Calculations on InAl4NAs4 (Imm2) with GGA-PBEsol yield an effective mass of electrons of 0.08 m₀.

Calculations on Ca3NBi (P63/mmc) with GGA-PBEsol yield a volume of 24.2 Å^3/atom. When Ca3NBi (Pm-3m) is measured, the volume is 23.36 Å³/atom (diffraction).